We ran r2SCAN meta-GGA on CuBe2GaS4 (I-4) and found that its V/N is 16.3 Å^3/atom.
We ran r2SCAN meta-GGA on Y3MnC3 (Cmcm, orthorhombic) and found that its V/N is 16.0 Å^3/atom.
We ran r2SCAN meta-GGA on Ti3Ni2Zn3 (P4/mmm, tetragonal) and found that its V/N is 14.1 Å^3/atom.
We ran r2SCAN meta-GGA on Sc3MgIn2 (C2/m, monoclinic) and found that its V/N is 22.4 Å^3/atom.
We ran r2SCAN meta-GGA on LaY2Au3 (P2_1/m, monoclinic) and found that its V/N is 25.1 Å^3/atom.
When GdZnSbO (P4/nmm, tetragonal) is calculated with r2SCAN meta-GGA, the V/N is 19.9 Å^3/atom.
When TaNbO4 (I41) is calculated with r2SCAN meta-GGA, the V/N is 11.7 Å^3/atom.
We ran r2SCAN+rVV10 on V6AlGe (Pm-3, cubic) and found that its V/N is 13.4 Å^3/atom.
We ran r2SCAN meta-GGA on Hf3Pd2In3 (P-62m, hexagonal) and found that its V/N is 20.0 Å^3/atom.
When Ca3GaAs3 (Pnma, orthorhombic) is calculated with r2SCAN meta-GGA, the V/N is 24.6 Å^3/atom.
We ran r2SCAN meta-GGA on SrGa2As2O7 (Pnma) and found that its V/N is 15.9 Å^3/atom.
When Ho5Ni2Sb (I4/mcm, tetragonal) is calculated with r2SCAN meta-GGA, the V/N is 23.6 Å^3/atom. In the lab, it shows a volume of 23.85 Å³/atom (diffraction).